The (11-20) facet of ordered ZnS0.5Se0.5 in No. 156 (7.9 Å thin film) was studied in HSE, where its theoretical smallest direct gap equals 3.413 eV.

The (100) surface of Ba2CaB2O6 in C2/m (8.4 Å film) was studied in HSE06@PBE, where its theoretical smallest direct gap equals 4.457 eV.

The (110) facet of ordered Ge0.5Si0.5O2 in No. 109 (4.3 Å thin film) was studied in PBE0@PBE, where its theoretical smallest direct gap equals 5.789 eV.

Within GGA-PBE, the (0001) facet of beta-Si3N4 in No. 176 (7.3 Å thin film) is found to have a theoretical smallest direct gap of 1.974 eV. Experimentally, bulk Si3N4 (Fd-3m) has a band gap of 5.05 eV.

Within HSE06@PBE, InGa5As6 in P31m is found to have a theoretical smallest direct gap of 0.951 eV.

The (11-20) surface of Cd2Zn2SeTe3 in R3m (11.1 Å film) was studied in GGA-PBE, where its theoretical smallest direct gap equals 1.266 eV.

Within r²SCAN, the (100) facet of CuNaSe in No. 129 (10.1 Å thin film) is found to have a theoretical smallest direct gap of 0.518 eV.

The (0001) facet of corundum-type Rh2O3 (18.7 Å thin film) was studied in PBEsol0, where its theoretical smallest direct gap equals 2.646 eV. Experimentally, bulk Rh2O3 (III, Pbca) has a band gap of 1.2 eV.

Within HSE06@PBE, CsRbH2 in R-3m is found to have a theoretical smallest direct gap of 3.483 eV.

Within HSE06@PBE, a film, in (100) orientation, of Ga2O3 (thickness ≈ 12 Å, In substituted for the outermost Ga) is found to have a theoretical smallest direct gap of 3.869 eV.

Within HSE, the (100) facet of ordered Si0.5Sn0.5 in No. 51 (H-terminated 12.4 Å slab) is found to have a theoretical smallest direct gap of 1.492 eV.

Within HSE06@PBE, the (010) surface of Ga4AlPAs4 in Cm (4.0 Å film) is found to have a theoretical smallest direct gap of 2.530 eV.